GdMn2Ge2 (I4/mmm) by r2SCAN => largest spin moment within a sphere 7.16 μB; vs experiment: ordered moment 7 μB (polycrystal, for Gd, 5 K, hot-neutron powder diffraction)
BiScV2O8 (P-3m1) by r2SCAN => hole mass (in the ab plane) 4.8 m_e, hole mass (along c) 0.73 m_e
Y2IrPd3Ge4 (P-4m2) by r2SCAN => electrons per atom (filled shells, Ge 4s) 1.4, band centre from the Fermi level (filled shells, Ge 4s) -9.25 eV, electrons per atom (filled shells, Ge 4p) 2.9, band centre from the Fermi level (filled shells, Ge 4p) -3.81 eV
TiNiRuRh (Pmmm) by r2SCAN => mean interband ε2 from 800 to 2500 nm 47